Simulation summary

GGA-PBEsol gives Cd4Mg2S7Zn [R3m, #160] a volume of 23.3 Å³ per atom. WC gives FeAl [Imma] (+2% biaxial strain in the (001) plane) a net magnetic moment of 0.95 μB per atom. PET-MAD-S 1.6 (machine-learned potential) predicts that Pt3Si2Sr [P6/mmm, #191] has a volume of 17.6 Å³ per atom. GGA-PBEsol predicts that AuCd4 [I4/mmm] has a density of states within about 0.2 eV of the Fermi level of 0.281 states/eV per atom. HISS+SOC predicts that Ge2Mg2P3Sb [C2, #5] has a mean electron effective mass of 0.28 electron masses. r2SCAN+D3(BJ)-ATM gives O5TeTi3 [P31m, #157] a lowest optical phonon at the zone centre (negative if imaginary) of 90.38 cm⁻¹, a mean electronic relative permittivity of 6.003 and a long-wavelength refractive index (mean over directions) of 2.450. vdW-DF-cx predicts that As2CaSn [I-42d, #122] (remark: doubtful: it relaxed to a cell whose proportions differ from the given one's by over 8%) has a mean electron effective mass of 0.11 electron masses. As measured, O3PbSr (Pnma) has a band gap of 1.76 eV (optical). HSE gives O3PbSr [C2/m, #12] a theoretical band gap of 2.18 eV.